Calculated properties

LiGaGe(11-20) surface (space group P6₃mc, #186), 4.2 Å thick by GGA-PBEsol → mean nearest-neighbor separation 2.535 Å, separation of the film's two opposite outermost atomic planes 2.524 Å, shortest interatomic contact 2.474 Å
InGa5Al3Sb3As6 (space group P31m) by GGA-PBEsol → average volume per atom 25.2 Å³ per atom
silica (space group P1, #1), Ge atom occupying a Si lattice site (site 1 of 4), substitution level 1/8 by GGA-PBEsol → lattice parameter a 4.954 Å, b 7.165 Å, unit-cell edge length c 7.085 Å, mean distance between the dopant and its 4 nearest neighbours 1.745 Å, relative change in volume per atom 1.128 %
Zn₂La (space group Fd-3m, #227), neutral H at an interstitial site, 24-atom supercell, Zn-rich conditions by PET-OMat-S (machine-learned potential) → ΔEf 0.09 eV
Pb₅S₃SeTe(11-20) surface (space group R3m, #160), 6.4 Å thick by HSEsol → electron affinity (EA) 3.85 eV
columbite titanium dioxide(0 0 1) surface, 4.9 Å thick by r²SCAN → VBM depth below vacuum 7.26 eV [experiment: TiO2 (P42/mnm): ionisation energy 7.57 eV (single crystal, (001) face, UPS work function plus XPS valence-band edge)]
Nb2TiMoS8 (space group Pm) by r²SCAN → average volume per atom 19.1 Å³ per atom
MgIn₂Sn (space group Cmmm, #65) by r²SCAN → bulk modulus K 46 GPa
Hf₂CN (space group P2/m, #10), H atom occupying a N lattice site (site 1 of 2), substitution level 1/6 by SevenNet-0 (machine-learned potential) → ΔE_sub 2.92 eV
tetragonal tungsten disilicide(0 0 1) surface, 3.9 Å thick by rev-vdW-DF2 → surface energy 2.57 J/m^2
HfTiGe₂(0 1 0) surface (space group Amm2, #38), 5.7 Å thick by PET-MAD-S 1.6 (machine-learned potential) → surface energy 1.60 J/m^2
WMoSi₄ (space group Cmmm, #65) by r2SCAN+SOC → D(E) averaged from about 0.2 eV below to about 0.2 eV above EF 0.067 states/eV per atom
MgZnSe2 (space group P63mc), Na substituting for Mg, under +1.2% of biaxial strain in the (0001) plane (on the ordered crystal's own axes), 1 in 8 by PET-OMat-S (machine-learned potential) → ΔE_sub 1.41 eV
Mg₂Sb₃(11-20) surface (space group P-3m1, #164), 4.8 Å thick by GGA-PBE → mean nearest-neighbor separation 2.848 Å, separation of the film's two opposite outermost atomic planes 2.541 Å, shortest interatomic contact 2.838 Å
Al₂AsP (space group P3m1, #156) by SevenNet-0+D3(BJ) (machine-learned potential) → average volume per atom 21.5 Å³ per atom
CuAl6 (space group C2/m), (100) surface, 5.6 Å film by GGA-PBEsol → surface energy 1.10 J/m^2